Simulation summary

r2SCAN, static, by perturbation theory gives ZnInAlO4 [R3m, No. 160] a powder-averaged static SHG coefficient of 1.53 pm/V and a largest static nonlinear optical coefficient d for parallel polarisations of 2.22 pm/V.

r2SCAN, from the optical spectrum predicts that YNiP [P-6m2, No. 187] has a plasma frequency of the Drude term of 4.15 eV.

r²SCAN predicts that BaSbO3 [Fm-3m] has a magnetic moment per atom of 0.00 Bohr magnetons per atom.

the learned potential PET-MAD, at its own relaxed structure and not DFT's gives K2Mo5ReS6 [Pm, No. 6] a volume V after geometry optimisation with a machine-learned force field of 21.64 Å³/atom, a MLFF-predicted E_form after MLFF relaxation of -0.900 eV/atom and a MLIP energy above competing phases (MLIP-relaxed structures) of 17 meV/atom.

r²SCAN gives TiNbAl [P6_3/mmc, No. 194] a r2SCAN resistivity of a square wire of width 8 nm at 300 K of 35.0 uOhm cm.

r2SCAN+rVV10 gives Pb3V2O8 [C2/c] an average volume per atom of 14.9 Å³/atom. Measurements on Pb3V2O8 (R-3m) find a volume of 16.27 Å³/atom (diffraction).

r2SCAN+rVV10 gives orthorhombic SiSe2 an average volume per atom of 28.0 Å³/atom. In experiments on it, the volume is 28.25 Å³/atom (diffraction).

r2SCAN+rVV10 gives BaBi7Te2 [R-3m, No. 166] a ΔHf of -0.33 eV/atom.

DD-r2SCANH with spin-orbit coupling predicts that TlNi2S3 [R-3m] has an excess of the smallest direct bandgap over the fundamental bandgap at the DD-r2SCANH level of 0.13 eV.

r²SCAN gives LuHfC2 [R-3m] a magnetic moment per atom of 0.00 Bohr magnetons per atom.

HSE06+D3 gives HfSe3 [P21/m] a calculated band gap of 0.64 eV. When it is measured, the band gap is 1.02 eV.

r2SCAN+D4 gives AlPS4 [P-42c, No. 112] a ρ of 2.12 g/cm^3 and a decomposition energy ΔEd (compound minus competing phases) of -24 meV/atom.